Computed values

r²SCAN+rVV10 run on Re2C (No. 194) finished: volume = 11.4 Å³/atom
r2SCAN run on Ba2BiPtO6 (No. 225) finished: width of the clear window above the lowest plasmon = 0.28 eV, width of the hyperbolic range of photon energy = 0.00 eV, chroma C* = 9, lightness L* = 58, redness a* = -3, yellowness b* = -8
a calculation of effective masses (r²SCAN on HSE06's structure, without spin-orbit coupling) run on KBeSb (P4/nmm) finished: mean hole mass = 0.33 mₑ, density-of-states mass of the electrons = 0.60 mₑ, electron mass in the lightest direction = 0.23 mₑ, electron mass in the heaviest direction = 5.80 mₑ, electrons' distance to the next band at their edge = 1.15 eV, density-of-states mass of the holes = 1.88 mₑ
r2SCAN run on Li2TlAs (No. 160) finished: calculated band gap = 0.08 eV
HSE06 run on K2CdSn (No. 63) finished: calculated band gap = 0.26 eV
phonons alone in r²SCAN, at 300 K run on SrMg4Si (No. 63) finished: mean free path of electrons at 300 K in r2SCAN = 14.6 nm
r²SCAN+rVV10, from the optical spectrum run on ZrAsTe (No. 129) finished: plasma energy of the free electrons = 4.36 eV
r²SCAN+rVV10 run on NaAc2Cu3O6 (No. 12) finished: least plasma energy over polarisations = 0.25 eV, share of sunlight that a flat surface absorbs = 60 %, plasmonic quality −ε1/ε2 at 633 nm = 0.00, reflectance at 633 nm = 14 %, transmittance of daylight through a film 10 nm thick = 89 %, contrast of the reflectance between polarisations at 633 nm = 5 points
PBEsol run on Ba2NbO4 (I4/mmm), wavelength: 633, thickness: 10 finished: yellowness b* = -12, chroma C* = 13, share of sunlight that a flat surface absorbs = 68 %, transmittance of daylight through a film 10 nm thick = 95 %, width of the hyperbolic range of photon energy = 0.41 eV, contrast of the reflectance between polarisations at 633 nm = 10 points
r2SCAN run on LaOsH6 (No. 166) finished: largest atomic moment = 0.41 μB, magnetisation = 0.15 T, size of the spin polarisation at Fermi level = 100 %, lead of parallel spins over the best other order = 6 meV per magnetic atom
rev-vdW-DF2 run on PbTeI6 (No. 149) finished: net magnetic moment = 0.00 μB/atom
r²SCAN+rVV10 run on ZrBi (No. 63) finished: density = 9.96 g/cm³, energy above competing phases = -50 meV/atom, cohesive energy = 4.77 eV/atom, states at Fermi level = 0.60 per eV per atom
PBEsol run on pyrite iron disulfide finished: volume = 12.6 Å³/atom; vs experimental value: volume = 13.25 Å³/atom (295 K, diffraction)
DD-r²SCANH with spin-orbit coupling run on NaRhPbH6 (No. 216) finished: excess of the least direct gap over the band gap by DD-r2SCANH = 0.31 eV
r2SCAN run on GeSi2C3 (No. 36) finished: static dielectric constant = 10.2
r2SCAN run on DySbOSe2 (Pmn21) finished: formation energy = -1.85 eV/atom
r2SCAN run on Er3NiSi3 (No. 12) finished: mean linear thermal expansion at 300 K in the full quasi-harmonic approximation by r2SCAN = 10.7 10⁻⁶/K, share of the positive part of the expansion at 300 K that modes with a negative Grüneisen parameter cancel, by r2SCAN = 0.0 %, mismatch between 8 × 10⁻⁶/K and the mean linear thermal expansion from 300 to 1000 K by r2SCAN = 2.9 10⁻⁶/K
r²SCAN+U run on TlMnF4·H2O (No. 15) finished: calculated band gap = 1.91 eV
HSE06 run on BaAgBr3 (No. 63) finished: calculated band gap = 3.46 eV
r²SCAN with independent particles and HSE06's gap, where absorption reaches 1 per μm run on AgMgF5 (No. 15) finished: photon energy at which absorption reaches 1 per μm = 3.36 eV
r²SCAN+rVV10 run on ScPt2Si (No. 63) finished: density = 12.22 g/cm³, energy above competing phases = -4 meV/atom, cohesive energy = 6.53 eV/atom, states at Fermi level = 0.24 per eV per atom
r2SCAN run on Na2Pd3AgIn2 (No. 115) finished: density = 8.22 g/cm³, cohesive energy = 3.08 eV/atom, states at Fermi level = 0.38 per eV per atom
PBEsol run on ScPdAl5 (No. 123) finished: net magnetic moment = 0.00 μB/atom
r²SCAN, from the optical spectrum run on Ag2IrCl6 (No. 148) finished: plasma energy of the free electrons = 1.36 eV